## Al2BiLaO6 in Imm2, #44
HSE06 (on a learned potential's structures, which DFT didn't relax again where its forces were small, with any size correction from that potential's own relaxations, and in HSE06's lattice) results
remark: here with no correction for the supercell's size
migration barrier for interstitial Cu along the easiest path, by HSE06: 2.15 eV

## Ir5Cs2O10 in P-1, #2
DFT-r2SCAN results
density: 7.88 g/cm³
energy above competing phases: 55 meV/atom
cohesive energy: 4.83 eV/atom
states at Fermi level: 0.63 per eV per atom

## Fe16Rb4GeTe19(001) surface in C2, #5, slab: large
RPBE results
adsorption energy of COOH by RPBE: -0.53 eV
adsorption energy of HCOO by RPBE: -1.13 eV
adsorption energy of COOH less that of HCOO by RPBE: 0.59 eV

## pyrochlore Sn2Ho2O7
r2SCAN+rVV10 results
density-of-states mass of the electrons: 0.35 mₑ
density-of-states mass of the holes: 4.46 mₑ
electrons' least distance to the next band, among the states near their edge: 1.70 eV
electron mass in the lightest direction: 0.36 mₑ
electron mass in the heaviest direction: 0.36 mₑ
distance from the electrons' edge to the other spin's: 0.00 eV

## quaternary Heusler CoFeMnSi
DFT-r2SCAN results
energy of formation: -0.31 eV/atom

## Al8Ir5 in Pm-3m, #221
DFT-r2SCAN results
net moment: 0.00 μB/atom

## Sn3MgAg2Se2S6 in R-3m, #166, V_Ag^0
DFT-r2SCAN results
change of the net moment by a vacancy: 1 μB

## rhombohedral NbKO3 in R3m, #160
HSEsol results
volume: 12.6 Å³/atom
expt.: NbKO3 (P4mm): volume = 12.98 Å³/atom (diffraction)

## Ga5Al(BO3)6 in P-3
DFT-r2SCAN results
shear modulus: 122 GPa
Young's modulus: 309 GPa

## TaLi3O4 in Pnma, #62
DFT-r2SCAN results
volume: 11.6 Å³/atom
expt.: TaLi3O4 (C2/c): volume = 9.43 Å³/atom (293 K, diffraction)

## WZr2C3 in C2/m, #12
DFT-r2SCAN results
volume: 11.9 Å³/atom

## Li2VB4 in R-3m
DFT-r2SCAN results
energy of formation: -0.49 eV/atom

## PbBrF(001) surface in P4/nmm, #129
r2SCAN+rVV10 results
surface energy: 0.22 J/m2

## MoB4(20-21) surface in P63/mmc, #194
r2SCAN+rVV10 results
surface energy: 3.24 J/m2

## Pb6S5 in C2/m, #12
r2SCAN+rVV10 results
volume: 27.3 Å³/atom

## PtLa2 in Pnnm, #58
DFT-r2SCAN results
net moment: 0.00 μB/atom

## Si2S3Cl2 in C2/m, #12
optB86b-vdW results
energy of formation: -0.90 eV/atom

## Al23GdSi6O48 in Pm, #6
DFT-r2SCAN results
calculated band gap: 4.62 eV

## 1T-ZrTe2
r2SCAN+D4 results
shear modulus: 18 GPa
Young's modulus: 43 GPa

## CaThBi2 in P4/mmm, (110) surface
DFT-r2SCAN results
work function: 4.08 eV

## Cd2Ca3SrO6 in C2/m, #12
DFT-r2SCAN results
density: 5.22 g/cm³
energy above competing phases: 18 meV/atom
cohesive energy: 4.79 eV/atom

## Ni4Ge3Si in P21/m, (10-3) surface, no spin
DFT-r2SCAN results
surface energy: 1.51 J/m2

## Bi16Te23 in R3m, #160
r2SCAN+rVV10 results
volume: 35.4 Å³/atom

## Tutton salt K2Zn(SeO4)2·6H2O
DFT-HSE06 results
volume: 11.5 Å³/atom

## HfNa2TeO6 in P21/c, #14
DFT-HSE06 results
calculated least direct gap: 4.86 eV
calculated band gap with spin-orbit coupling: 4.86 eV

## Fe21Ge4BAs3 in P-3m1, #164
DFT-r2SCAN results
largest atomic moment: 2.88 μB
magnetisation: 1.82 T
size of the spin polarisation at Fermi level: 33 %
lead of parallel spins over the best other order: 16 meV per magnetic atom

## BeMn15Ca7BaP16(10-2) surface in Cm, #8
DFT-r2SCAN results
surface energy: 0.68 J/m2

## AlCu(211) surface in Pm-3m, #221
DFT-r2SCAN results
work function: 4.56 eV

## MoLi3NaO5 in P-1, #2
r2SCAN+U results
bulk modulus: 58 GPa

## As4Se3S3 in Cm, #8, temperature: 300, doping: 20
r2SCAN with spin-orbit coupling results
conductivity mass with 10²⁰ electrons per cm³ at 300 K: 0.31 mₑ
peak power factor with electrons at 300 K for 10 fs: 9.0 μW/(cm K²)
peak power factor with electrons at 300 K for 10 fs along the best axis: 20.8 μW/(cm K²)
conductivity mass with 10²⁰ holes per cm³ at 300 K: 0.78 mₑ
peak power factor with holes at 300 K for 10 fs: 16.0 μW/(cm K²)
peak power factor with holes at 300 K for 10 fs along the best axis: 25.3 μW/(cm K²)

## Pb2Lu2O7 in Fd-3m
DFT-r2SCAN results
shear modulus: 80 GPa
Young's modulus: 208 GPa

## Cs2S in R-3m, #166
r2SCAN+rVV10 results
energy of formation: -1.10 eV/atom
expt.: Cs2S (Pnma): formation enthalpy = -360 kJ/mol (298 K)